DFT results

- TaMoSi2C4 (space group P3m1), P3m1 chemical order, 20% hetero-pairs: PBEsol DOS within ~0.4 eV of E_F 0.386 states/eV per atom
- C2H10N2OSe3W (space group P21/c), using the C2H10N2OS3W cell parameters: LDA calculated band gap 1.88 eV
- Te2PtS6 (space group C2/m), +1.5% axial strain along [010] at fixed cross-section: r2SCAN+D3(BJ) strain energy per atom 2.011 meV per atom, applied uniaxial stress (σ > 0 for tension) 1.879 GPa
- Nb3CoNi2Si3 (space group P3m1), +0.5% (0001) biaxial strain: PBEsol strain energy per atom 0.559 meV per atom, mean in-plane stress σ_∥ (positive = tensile) 1.353 GPa
- GdGa2Sb (space group P4/mmm): PBEsol cell volume per atom 21.3 Å³ per atom
- MnIr2Al (space group P4/mmm): EV93 calculated band gap 0.00 eV
- tantalum diselenide (space group R-3m), uniaxial [1-100] strain of +2.4%: vdW-DF2 DOS within ~0.2 eV of E_F 0.750 states/eV per atom, average v_F 3.678 10⁵ m/s, strain energy per atom 3.896 meV per atom, applied uniaxial stress (σ > 0 for tension) 1.991 GPa
- KLaAs (space group Imm2): PBEsol E_f -0.54 eV per atom
- Au7Al (space group P-1): WC DOS within ~0.2 eV of E_F 0.279 states/eV per atom
- cubic SrSnO3 (space group Pm-3m), -1.5% biaxial strain in the (111) plane: AM05 calculated band gap 1.50 eV; vs experiment: unstrained SrSnO3 (Pnma): band gap 3.9 eV (powder, 295 K, UV-Vis-NIR reflectance)
- barium nickelate (space group P63mc), +2% (10-10) biaxial strain: DD-PBE0 calculated minimum direct energy gap 3.040 eV
- TiFe2In (space group P4/mmm): WC total magnetic moment per atom 0.78 Bohr magnetons per atom
- V3FeAl2C2 (space group P3m1), -2% (0001) biaxial strain: r2SCAN cell volume per atom 11.3 Å³ per atom
- Pb2SnSiP4 (space group I-4): r2SCAN (remark: doubtful: the gap is so narrow that the bands may be inverted) CBM effective mass 0.34 m₀
- BaB2PbO6 (space group R-3): SevenNet-0 (machine-learned potential) G_Hill 29.87 GPa, polycrystalline Young's modulus (Hill) 79.08 GPa, C11 150.9 GPa, C12 61.93 GPa, C13 53.77 GPa, C33 77.07 GPa
- CaPt2ZnGe (space group P4/nmm), using the CaPt2ZnSi cell parameters: LDA DOS within ~0.2 eV of E_F 0.485 states/eV per atom
- magnesium metasilicate (space group Pbca), +3% [010]/[001] shear strain: r2SCAN (remark: without LO-TO splitting) highest phonon wavenumber at q = 0 (without LO–TO splitting) 1152 1/cm; vs experiment: unstrained MgSiO3 (Pbca): highest zone-centre phonon 1152 cm⁻¹ (60 K, polarised infrared reflectance)
- Cd5Hg3S8 (space group P3m1), P3m1 order with 12% unlike pairs: PET-OMat-S (machine-learned potential) cell volume per atom 26.5 Å³ per atom
- K2In2IBr5 (space group P1): LDA cell volume per atom 34.4 Å³ per atom
- Co3Ni (space group I4/mmm), uniaxial [110] strain of -1%: MEAM (force field) cell volume per atom 11.0 Å³ per atom
- Sr2LaNbO6 (space group C2/m): MACE-MPA-0 (machine-learned potential) cell volume per atom 15.6 Å³ per atom
- Nb2CoAl4 (space group Cm): LDA (remark: doubtful: it includes the strain energy of another functional's geometry) E_f -0.23 eV per atom
- Bi6O8Se (space group R-3), using the Bi6O8S cell parameters: GW (G0W0 from HSE06) strong optical absorption onset E_onset at 10 μm⁻¹ 3.575 eV, power reflection coefficient at 589 nm 20.26 %, real refractive index (589 nm) 2.637, k at 589 nm 0.000, real refractive index (193 nm) 2.184, k at 193 nm 1.640
- C28Cl14O6 (space group P21/c): rVV10 (remark: doubtful) m_h* (harmonic average over directions) 2.783 m₀
- nickel orthosilicate (space group Fd-3m), uniaxial [111] strain of -1.5%: HSE06 largest on-site spin moment 1.712 μB, strain energy per atom 1.921 meV per atom, applied uniaxial stress (σ > 0 for tension) -4.234 GPa; vs experiment: unstrained Ni2SiO4 (Pnma): ordered moment 2.03 μB (for Ni, 2 K, neutron powder diffraction)
- Ca2Au4Zn3Ga (space group P-4m2), uniaxial [110] strain of -4.5%: r2SCAN unit cell dimension a 4.178 Å, unit-cell edge length c 11.34 Å, mass density 9.532 g/cm³, ⟨d_NN⟩ 2.678 Å, smallest first-neighbour distance of zinc 2.527 Å, longest Zn bond length in the first coordination shell 2.629 Å
- La2ScTe (space group Cmme): PBEsol cell volume per atom 31.9 Å³ per atom
- Ba7In3O2 (space group Cmmm): r2SCAN DOS within ~0.4 eV of E_F 0.586 states/eV per atom, G_Hill 18.41 GPa, polycrystalline Young's modulus (Hill) 46.50 GPa, Hill-averaged Poisson ratio 0.263, polycrystalline longitudinal sound velocity 3.221 km/s, transverse elastic wave velocity in the polycrystal 1.826 km/s
- Ti2Nb7 (space group C2/m), at p = 2 GPa: r2SCAN Debye temperature from elastic constants 265.5 K
- zinc-blende gallium nitride (space group F-43m), uniaxial [110] strain of +0.8%: r2SCAN cell volume per atom 11.5 Å³ per atom; vs experiment: unstrained GaN (P63mc): volume 11.52 Å³/atom (diffraction)
- BaAl2Hf2O8 (space group P-3), using the BaAl2Ti2O8 cell parameters: PBEsol C13 91.21 GPa, C33 130.2 GPa, C44 12.55 GPa, Hill-averaged Poisson ratio 0.428, polycrystalline longitudinal sound velocity 4.924 km/s, transverse elastic wave velocity in the polycrystal 1.750 km/s
- BaIrRhO6 (space group P312), at 2 GPa: HSE06 (remark: doubtful) calculated minimum direct energy gap 0.584 eV